Computed values

A sheet of IrNiSe4 in C2/m (1 layer) was studied in r²SCAN+rVV10, where its energy of formation equals -0.19 eV/atom.
Mg4RhPd2Au in R-3m was studied in HSE06 (remark: doubtful: it includes the strain energy of another functional's geometry), where its energy of formation equals -0.74 eV/atom.
Sn2SiSeS3 in Cm was studied in HSE06, where its energy of formation equals -0.49 eV/atom.
Within SevenNet-l3i5 (machine-learned potential), Ti2Ni2Al in P4/mbm is found to have an energy of formation of -0.60 eV/atom.
In3Ga2As2PSb2 in C2 was studied in GAM, where its energy of formation equals -0.10 eV/atom.
Within MACE-MPA-0 (machine-learned potential), Au3Cu2In in Cmmm is found to have an energy of formation of -0.07 eV/atom.
Li2HfBr6 in P-31m was studied in LDA (remark: doubtful: it includes the strain energy of another functional's geometry), where its energy of formation equals -1.79 eV/atom.
Within r2SCAN, Sc4TlIn3Se8 in R-3m is found to have an energy of formation of -1.39 eV/atom.
Within r2SCAN, Sr2Ir3Rh in R-3m is found to have an energy of formation of -0.33 eV/atom.
Sc2Zn2Sn in P4/mbm was studied in LDA (remark: doubtful: it includes the strain energy of another functional's geometry), where its energy of formation equals -0.48 eV/atom.
BaCaHgBi2 in Cmc2_1 was studied in SevenNet-l3i5 (machine-learned potential), where its energy of formation equals -0.71 eV/atom.
scandium(III) selenide in R-3c was studied in HSE06, where its energy of formation equals -1.92 eV/atom.
Ru4IrPtNi2Al8 in Fmm2 was studied in PBEsol, where its energy of formation equals -0.78 eV/atom.
Within PBEsol, Sc2Zn3Al in P6_3/mmc is found to have an energy of formation of -0.42 eV/atom.
Pt16BiSb in C2/m was studied in OFR2 (remark: doubtful: it includes the strain energy of another functional's geometry), where its energy of formation equals -0.03 eV/atom.
HfTiPt9In in I4/mmm was studied in r²SCAN+rVV10 (remark: doubtful: it includes the strain energy of another functional's geometry), where its energy of formation equals -0.88 eV/atom.
La2AgAs2O in C2/m was studied in SevenNet-0 (machine-learned potential) (remark: doubtful: it relaxed to a cell whose proportions differ from the given one's by over 8%), where its energy of formation equals -1.68 eV/atom.
Within SevenNet-l3i5 (machine-learned potential), CdZn5Se4Te2 in P31m is found to have an energy of formation of -0.61 eV/atom.
Within PET-OMat-S (machine-learned potential), NiSiSe in Pca21 is found to have an energy of formation of -0.31 eV/atom.
K3Rb5Pd4S4Se4 in P1 was studied in mBEEF (remark: doubtful: it includes the strain energy of another functional's geometry), where its energy of formation equals -1.04 eV/atom.
CdGe2O5 in P-1 was studied in r2SCAN, where its energy of formation equals -1.70 eV/atom.
powellite (calcium molybdate) was studied in r2SCAN, where its energy of formation equals -2.76 eV/atom. Measurements on it find a formation enthalpy of -1545 kJ/mol (298.15 K, solution calorimetry and solubility).
VNi5 in Cmmm was studied in HSE06 (remark: doubtful: it includes the strain energy of another functional's geometry), where its energy of formation equals 0.01 eV/atom.
SrCo4RhP2 in Immm was studied in PBEsol, where its energy of formation equals -0.53 eV/atom.
Within r²SCAN+rVV10+SOC, Sc4IrBi2 in I4/mcm (remark: doubtful: it includes the strain energy of another functional's geometry) is found to have an energy of formation of -0.86 eV/atom.
Within r2SCAN, FeCo4Ni2 in R3m is found to have an energy of formation of 0.01 eV/atom.
Au2Al in Cmc2_1 was studied in SevenNet-l3i5 (machine-learned potential), where its energy of formation equals -0.35 eV/atom. When Au2Al (γ) is measured, the formation enthalpy is -104.7 kJ/mol.
SnPbTi2O6 in I4mm was studied in PBEsol, where its energy of formation equals -2.41 eV/atom.
Nb6AgHg3 in Amm2 was studied in LDA (remark: doubtful: it includes the strain energy of another functional's geometry), where its energy of formation equals 0.06 eV/atom.
Within r²SCAN+SOC, BaBF5 in Pmn2_1 (remark: doubtful: it includes the strain energy of another functional's geometry) is found to have an energy of formation of -3.65 eV/atom.
Within N12, K4Ag2SbBi in Amm2 is found to have an energy of formation of -0.23 eV/atom.
CsMgTlTe2 in C2/m was studied in r2SCAN (remark: doubtful: it includes the strain energy of another functional's geometry), where its energy of formation equals -0.95 eV/atom.